DFT results

- Ga6Sc5Zr5 [Amm2]: DFT (r2SCAN) (remark: 34% if the elements aren't told apart) area fraction of the dominant facet family in the Wulff shape 23 %
- germanium monoarsenide [C2/m]: DD-r2SCANH with spin-orbit coupling calculated energy band gap 0.7 eV; vs observed: band gap = 0.8 eV (monoclinic layered, single crystal, 77 K, scanning tunnelling spectroscopy)